Simulation summary

Task: estimate the GFN1-xTB (tight binding) result for SnSi5C6 (R3) (remark: without LO-TO splitting).
Answer: highest phonon wavenumber at q = 0 (without LO–TO splitting) 785 cm^-1

Q: What does DFT (r2SCAN) give for MgZnO2 (P3m1) (shear strain of +4.5% between the [1-100] and [11-20] directions) (remark: without LO-TO splitting)?
A: The highest phonon wavenumber at q = 0 (without LO–TO splitting) is 547 cm^-1.

Q: What does DFT (LDA) give for Zn2SeTe (P3m1) (+2% uniaxial strain parallel to [0001]) (remark: without LO-TO splitting)?
A: The highest phonon wavenumber at q = 0 (without LO–TO splitting) is 213 cm^-1.

Q: What does r2SCAN+rVV10 give for Ba3HfTi2O9 (P4mm) (remark: without LO-TO splitting)?
A: The highest phonon wavenumber at q = 0 (without LO–TO splitting) is 726 cm^-1.

In experiments on CdTe (F-43m), the highest zone-centre phonon is 141 cm⁻¹ (Raman scattering).
Task: estimate the DFT-PBE result for zinc-blende CdTe (F-43m) (remark: without LO-TO splitting).
Answer: highest phonon wavenumber at q = 0 (without LO–TO splitting) 131 cm^-1

Q: What does EAM (force field) give for Fe7Co (Cmmm) (remark: without LO-TO splitting)?
A: The highest phonon wavenumber at q = 0 (without LO–TO splitting) is 317 cm^-1.

Task: estimate the PET-MAD-S 1.6 (machine-learned potential) result for Al2NP (P3m1) ((10-10) biaxial strain, ε = -1.2%) (remark: without LO-TO splitting).
Answer: highest phonon wavenumber at q = 0 (without LO–TO splitting) 688 cm^-1

Q: What does DFT (r2SCAN) give for IrAl2 (Fm-3m) (remark: without LO-TO splitting)?
A: The highest phonon wavenumber at q = 0 (without LO–TO splitting) is 324 cm^-1.

Task: estimate the DFT-PBEsol result for rock-salt TiC (Fm-3m) (-0.75% biaxial strain in the (001) plane) (remark: without LO-TO splitting).
Answer: highest phonon wavenumber at q = 0 (without LO–TO splitting) 560 cm^-1

Q: What does SevenNet-l3i5 (machine-learned potential) give for HfTiC2 (Pmmn) (remark: without LO-TO splitting)?
A: The highest phonon wavenumber at q = 0 (without LO–TO splitting) is 678 cm^-1.

When ZnO (P63mc) is measured, the highest zone-centre phonon is 552 cm⁻¹ (the silent B1 mode, at 10 K, by inelastic neutron scattering, on a single crystal).
Q: What does PBE+D3(BJ) give for ZnO (P4/nmm) (remark: without LO-TO splitting)?
A: The highest phonon wavenumber at q = 0 (without LO–TO splitting) is 563 cm^-1.

Q: What does MACE-MPA-0 (machine-learned potential) give for LiGaAsCl (I212121) (remark: without LO-TO splitting)?
A: The highest phonon wavenumber at q = 0 (without LO–TO splitting) is 343 cm^-1.

Q: What does DFT-PBEsol give for LaB2 (P6/mmm) (remark: without LO-TO splitting)?
A: The highest phonon wavenumber at q = 0 (without LO–TO splitting) is 610 cm^-1.

Task: estimate the SevenNet-0 (machine-learned potential) result for LaScO3 (P3m1) (remark: without LO-TO splitting).
Answer: highest phonon wavenumber at q = 0 (without LO–TO splitting) 589 cm^-1

Q: What does PET-MAD-S 1.6 (machine-learned potential) give for Lu3ScAg4 (Im-3m) (remark: without LO-TO splitting)?
A: The highest phonon wavenumber at q = 0 (without LO–TO splitting) is 164 cm^-1.

Q: What does DFT (LDA) give for InGaSb2 (P3m1) (remark: without LO-TO splitting)?
A: The highest phonon wavenumber at q = 0 (without LO–TO splitting) is 214 cm^-1.

Q: What does EAM (force field) give for hcp Pt (P6_3/mmc) (remark: without LO-TO splitting)?
A: The highest phonon wavenumber at q = 0 (without LO–TO splitting) is 151 cm^-1.

Task: estimate the SevenNet-l3i5 (machine-learned potential) result for Co4SiGe3 (R3) (remark: without LO-TO splitting).
Answer: highest phonon wavenumber at q = 0 (without LO–TO splitting) 366 cm^-1

Task: estimate the PET-MAD-S 1.6 (machine-learned potential) result for GeSnSeTe (P4/mmm) (remark: without LO-TO splitting).
Answer: highest phonon wavenumber at q = 0 (without LO–TO splitting) 106 cm^-1

Task: estimate the DFT-PBE result for TiSi3O8 (P3) (remark: without LO-TO splitting).
Answer: highest phonon wavenumber at q = 0 (without LO–TO splitting) 1192 cm^-1

Task: estimate the SevenNet-0 (machine-learned potential) result for InGa3As3Sb (Amm2) (remark: without LO-TO splitting).
Answer: highest phonon wavenumber at q = 0 (without LO–TO splitting) 211 cm^-1

Q: What does PET-OMAD-S (machine-learned potential) give for Hf3Cu4As2 (P-62m) (remark: without LO-TO splitting)?
A: The highest phonon wavenumber at q = 0 (without LO–TO splitting) is 239 cm^-1.

Q: What does MACE-MPA-0 (machine-learned potential) give for HfZr4VN6 (Pm) (remark: without LO-TO splitting)?
A: The highest phonon wavenumber at q = 0 (without LO–TO splitting) is 509 cm^-1.

Task: estimate the SevenNet-l3i5 (machine-learned potential) result for Pt7Ge2Si2 (P3m1) (remark: without LO-TO splitting).
Answer: highest phonon wavenumber at q = 0 (without LO–TO splitting) 347 cm^-1